Calculations on Sc4GaN5 (C2/m) with SevenNet-0 (machine-learned potential) yield a volume of 11.1 Å3/atom.

With DFT-PBEsol, we obtain for BaNCSCl (P2_1/m, #11) a volume of 22.6 Å3/atom. As measured, it has a volume of 23.32 Å³/atom (diffraction).

Calculations on Cd2H3F (Pn-3m, #224) with PET-MAD-S 1.6 (machine-learned potential) yield a volume of 11.7 Å3/atom.

Calculations on Sb8SeSTe10 (P-1, #2) with revPBE+D3(BJ) yield a volume of 29.6 Å3/atom.

With DFT-PBEsol, we obtain for Ti3Zn2O8 (R-3m, #166) a volume of 11.1 Å3/atom.

With SevenNet-0 (machine-learned potential), we obtain for NbYO4 (P2_1, #4) a volume of 12.5 Å3/atom. In experiments on NbYO4 (C2/c), the volume is 12.22 Å³/atom (diffraction).

Calculations on ScKRb2H6 (Fm-3m, #225) with DFT-PBE yield a volume of 19.3 Å3/atom.

With PET-OMat-S (machine-learned potential), we obtain for SnMg3 (P6_3/mmc, #194) a volume of 22.7 Å3/atom.